When BaRa2Sc3Si3H3 (R3) is calculated with LAK, the effective mass of electrons is 1.31 m_0.

We ran r²SCAN on Ba2AgAu4Sb3 (P-4m2) (uniaxial strain ∥ [110]: +1.5%) and found that its computed electronic band gap is 0.0 eV.

When magnesium telluride (F-43m) is calculated with mBJ, the median energy of optical excitations is 5.723 eV.

When FePt2Ni3 (Pmmm) (at 4 GPa) is calculated with r²SCAN, the R(589 nm) is 68.48 %, the index of refraction at 589 nm is 2.712, the imaginary refractive index (589 nm) is 4.543, the index of refraction at 193 nm is 1.220 and the imaginary refractive index (193 nm) is 1.642.

We ran r2SCAN+rVV10 on RhIn2 (I4/mcm) (remark: doubtful: it includes the strain energy of another functional's geometry) and found that its ΔEf is -0.4 eV per atom.

We ran r2SCAN+D3(BJ) on C2H6N10O2 (P-1) and found that its mean atomic volume is 9 Å3/atom. In experiments on it, the volume is 8.77 Å³/atom (298 K, diffraction).

We ran r²SCAN on La2Ru3CoZn4 (P-4m2) (remark: doubtful) and found that its net magnetic moment μ is 0.2 μB per atom.

When Sr5Bi2OTe (P4/mmm) (pressurized to 3 GPa) is calculated with r²SCAN, the effective mass of electrons is 0.23 m_0.

We ran TM on Ti2FeN (P6_3/mmc) (with the lattice vectors of Hf2FeN) and found that its DOS near EF (about ±0.2 eV) is 0.887 states/eV per atom, its spin polarization near EF is -6.51 % and its highest spin moment of any atom is 2.333 μB.

We ran SevenNet-0 (machine-learned potential) on TiWInC (P6_3mc) and found that its c44 is 52.50 GPa, its Poisson's ratio (Hill) is 0.323, its polycrystalline longitudinal sound velocity is 4.801 km/s, its aggregate shear-wave velocity VS is 2.454 km/s and its Debye temperature (elastic) is 333.0 K.

We ran r²SCAN on GdNi2P2 (I4/mmm) (uniaxial strain ∥ [100]: -0.8%) and found that its DOS near EF (about ±0.2 eV) is 0.302 states/eV per atom, its spin polarization near EF is 1.32 % and its highest spin moment of any atom is 6.780 μB.

We ran SevenNet-l3i5 (machine-learned potential) on In3Ga4P4As3 (R3m) (-3% biaxial strain in the (0001) plane) and found that its ΔE vs. the undeformed cell is 16.88 meV/atom and its mean in-plane stress σ∥ (positive = tensile) is -3.776 GPa.

When RhCo6Pt (P-6m2) is calculated with rVV10 (remark: doubtful: it includes the strain energy of another functional's geometry), the ΔEf is 0.0 eV per atom.

When LaFe2Si (P63/mmc) is calculated with optPBE-vdW, the net magnetic moment μ is 0.6 μB per atom.

When InMn2Rh3 (P4/mmm) is calculated with LAK, the net magnetic moment μ is 1.5 μB per atom.

When BaY2Hg4 (Immm) is calculated with HSE, the computed electronic band gap is 0.0 eV.